Calculated properties

SevenNet-0 (machine-learned potential) gives Sn6Ge8Si3C3 (space group No. 6) a longitudinal sound velocity v_l (polycrystalline) of 3.954 km/s, a transverse acoustic velocity v_T in polycrystalline form of 1.876 km/s and a Debye temperature from elastic constants of 223.8 K.
PBE predicts that Sc4CN3 (space group Pm-3m) has a longitudinal sound velocity v_l (polycrystalline) of 9.399 km/s, a transverse acoustic velocity v_T in polycrystalline form of 5.687 km/s and a Debye temperature from elastic constants of 822.0 K.
PET-OMAD-S (machine-learned potential) predicts that GaAl2In2Sb5 (space group No. 8) has a longitudinal sound velocity v_l (polycrystalline) of 3.850 km/s, a transverse acoustic velocity v_T in polycrystalline form of 2.125 km/s and a Debye temperature from elastic constants of 224.4 K.
PBEsol predicts that CoPtNi (space group No. 156) has a longitudinal sound velocity v_l (polycrystalline) of 5.336 km/s, a transverse acoustic velocity v_T in polycrystalline form of 2.863 km/s and a Debye temperature from elastic constants of 412.6 K.
PET-MAD-S 1.6 (machine-learned potential) predicts that In2AlGaAs3Sb (space group Pm) has a longitudinal sound velocity v_l (polycrystalline) of 4.299 km/s, a transverse acoustic velocity v_T in polycrystalline form of 2.381 km/s and a Debye temperature from elastic constants of 263.3 K.
PET-MAD-S 1.6 (machine-learned potential) gives Al3InP2Sb2 (space group No. 42) a longitudinal sound velocity v_l (polycrystalline) of 5.055 km/s, a transverse acoustic velocity v_T in polycrystalline form of 2.799 km/s and a Debye temperature from elastic constants of 313.7 K.
PBEsol gives L10 PdNi (space group No. 123) a longitudinal sound velocity v_l (polycrystalline) of 5.406 km/s, a transverse acoustic velocity v_T in polycrystalline form of 2.739 km/s and a Debye temperature from elastic constants of 392.9 K.
WC predicts that antifluorite Mg2Ge (space group Fm-3m) has a longitudinal sound velocity v_l (polycrystalline) of 6.138 km/s, a transverse acoustic velocity v_T in polycrystalline form of 3.853 km/s and a Debye temperature from elastic constants of 452.4 K. When it is measured, the Debye temperature is 492 K (from elastic constants measured by sound velocities at 80-300 K).
MACE-MPA-0 (machine-learned potential) gives GeSnSi4N8 (space group No. 6) a longitudinal sound velocity v_l (polycrystalline) of 8.128 km/s, a transverse acoustic velocity v_T in polycrystalline form of 4.402 km/s and a Debye temperature from elastic constants of 641.5 K.
LDA gives cubic BAs (space group No. 216) a longitudinal sound velocity v_l (polycrystalline) of 7.761 km/s, a transverse acoustic velocity v_T in polycrystalline form of 5.018 km/s and a Debye temperature from elastic constants of 693.1 K. In experiments on it, the Debye temperature is 800 K (zincblende).
PBEsol predicts that cubic inverse perovskite Ca3GeO (remark: doubtful) has a longitudinal sound velocity v_l (polycrystalline) of 6.248 km/s, a transverse acoustic velocity v_T in polycrystalline form of 3.908 km/s and a Debye temperature from elastic constants of 468.6 K.
PET-OMat-S (machine-learned potential) gives FeTi (space group Pm-3m) a longitudinal sound velocity v_l (polycrystalline) of 6.791 km/s, a transverse acoustic velocity v_T in polycrystalline form of 3.745 km/s and a Debye temperature from elastic constants of 530.0 K. Experimentally, FeTi (Pm-3m) has a Debye temperature of 529 K (CsCl type, Mossbauer lattice temperature from 78-295 K slope, bare Fe atom mass assumed, 57Fe Mossbauer recoil-free fraction).
PBEsol gives half-Heusler ScPdSb a longitudinal sound velocity v_l (polycrystalline) of 4.963 km/s, a transverse acoustic velocity v_T in polycrystalline form of 2.647 km/s and a Debye temperature from elastic constants of 320.4 K.
WC predicts that cubic BaSnO3 (space group Pm-3m) has a longitudinal sound velocity v_l (polycrystalline) of 6.267 km/s, a transverse acoustic velocity v_T in polycrystalline form of 3.754 km/s and a Debye temperature from elastic constants of 508.8 K. In the lab, it shows a longitudinal speed of sound of 6.373 km/s (polycrystal, 95% dense, ultrasonic pulse-echo), a transverse speed of sound of 3814 m/s, or 3.814 km/s (cubic, ceramic, about 95% dense, ultrasonic pulse-echo) and a Debye temperature of 497 K (cubic, single crystal, calorimetric, undoped, flux-grown, specific heat).
r²SCAN gives YGaO3 (space group R3c) a longitudinal sound velocity v_l (polycrystalline) of 6.450 km/s, a transverse acoustic velocity v_T in polycrystalline form of 3.541 km/s and a Debye temperature from elastic constants of 525.4 K.
PET-OMAD-S (machine-learned potential) predicts that In3Ga5Al2Sb10 (space group No. 6) has a longitudinal sound velocity v_l (polycrystalline) of 3.826 km/s, a transverse acoustic velocity v_T in polycrystalline form of 2.117 km/s and a Debye temperature from elastic constants of 225.0 K.